| crystal | space group | system | method | result | observed |
|---|---|---|---|---|---|
| cubic CsO4Cl | - | +3.6% equibiaxial strain in (111), other strain components zero | DFT (PBE) | energy relative to the unstrained cell 1.976 meV/atom; mean in-plane stress, positive in tension 0.676 GPa | - |
| zinc-blende gallium mononitride | F-43m | - | PBE+D3(BJ) | mean electronic relative permittivity 6.106; long-wavelength refractive index (mean over directions) 2.471; birefringence (extraordinary less ordinary index) 0.000 | electronic permittivity = 5.35 (zinc blende, single crystal, 300 K), refractive index = 2.5 (zincblende, at 413 nm) |
| caesium peroxide | Immm | lattice parameters set to RbO values | HSE06@PBE | computed smallest direct gap 3.636 eV | - |
| SiSn | Fm-3m | - | r2SCAN meta-GGA | density of states within about 0.2 eV of the Fermi level 0.512 states/eV per atom; mean Fermi velocity 12.93 10⁵ m/s; shear modulus (Hill average) 28.08 GPa; Young's modulus (Hill average) 74.64 GPa; energy relative to the P3m1 structure 284.0 meV/atom; Poisson's ratio (Hill average) 0.329 | - |
| Ta3VS10 | Amm2 | - | HSE06 hybrid DFT | computed smallest direct gap 1.091 eV | - |
| HfZr2SiO8 | I-42m | - | PET-OMat-S (machine-learned potential) | shear modulus (Hill average) 48.30 GPa; Young's modulus (Hill average) 134.7 GPa; elastic constant C11 334.9 GPa; elastic constant C12 221.3 GPa; elastic constant C13 123.7 GPa; elastic constant C33 323.1 GPa | - |
| In2B3N4P | Imm2 | - | PET-OMat-S+D3(BJ) (machine-learned potential) | bulk modulus 193 GPa | - |
| FeB3N4 | P-6m2 | at 1 gigapascals | PBE+D3(BJ) | change in volume -2.935 % | - |
| MgAl2 | Cmmm | - | r2SCAN meta-GGA | volume 17.8 Å³ per atom | - |
| sodium orthogermanate | P-1 | - | PBE+D3(BJ) | computed smallest direct gap 3.048 eV | - |
| Co2OF2 | C2/m | - | rev-vdW-DF2 | mean distance from the Co site to its first shell of neighbours 1.950 Å | - |
| As2Se3 | C2/m | +1% biaxial strain in the (100) plane | PBE+D3(BJ) | volume 23.2 Å³ per atom | unstrained As2Se3 (C2/m): volume = 23.13 Å³/atom (diffraction) |